* Laves phase RbBi2: GGA-PBEsol mean atomic volume 36 Å3/atom
* CdZnGa4O8 [F-43m]: GFN1-xTB (tight binding) longitudinal sound velocity vl (polycrystalline) 4.667 km s⁻¹, vt (polycrystal) 2.277 km s⁻¹, θD from the mean sound velocity 333.8 K
* Ge9C [Cm]: GFN1-xTB (tight binding) mean atomic volume 22 Å3/atom
* M'-yttrium orthotantalate [P2/c]: r²SCAN calculated bandgap 4.5 eV; vs experimental value: optical gap 5.1 eV (at an unstated temperature, from absorption and luminescence, on a powder)
* ordered GaTe0.5S0.5 [P4/mmm], at 1 gigapascals: WC mean atomic volume 21 Å3/atom
* wurtzite indium monoarsenide [P6_3mc], +1% biaxial (11-20) strain at constant perpendicular cell length: GFN1-xTB (tight binding) (remark: without LO-TO splitting) highest-frequency Γ mode without LO–TO splitting 224 cm⁻¹; vs experimental value: InAs (P63mc): highest zone-centre phonon 217.2 cm⁻¹ (nanostructure, 78 K, Raman scattering)
* Ti4Mo4C5 [Cm], (010)-plane biaxial strain: +1%: GGA-PBE lattice constant a 10.51 Å, unit-cell edge length b 6.054 Å, cell length c 6.111 Å, theoretical density 6.614 g/cm³, mean nearest-neighbour distance 2.099 Å, minimum first-shell coordination distance d_min of C 2.077 Å
* CuPt-type GaAs0.5Sb0.5, (11-20)-plane biaxial strain: +1.6%: GGA-PBEsol mean atomic volume 26 Å3/atom
* BaCaTi2O6 [Fm-3m], +1.5% biaxial strain in the (111) plane: vdW-DF-cx (remark: doubtful: the result may have an error that comes from the set-up or the analysis) effective mass of electrons 0.58 m₀
* Fe2Pt2PdNi [Cm], +3.6% uniaxial deformation along [100]: EAM (force field) mean atomic volume 13 Å3/atom
* Bi2FeAlO6 [P4/mmm]: MACE-MPA-0 (machine-learned potential) elastic stiffness constant C44 96.88 GPa, isotropic Poisson ratio (VRH) 0.230, longitudinal sound velocity vl (polycrystalline) 5.434 km s⁻¹, vt (polycrystal) 3.218 km s⁻¹, θD from the mean sound velocity 469.0 K
* ordered Mg0.125Cd0.375Zn0.5O [P3m1], -0.5% uniaxial deformation along [0001]: GGA-PBE mean atomic volume 14 Å3/atom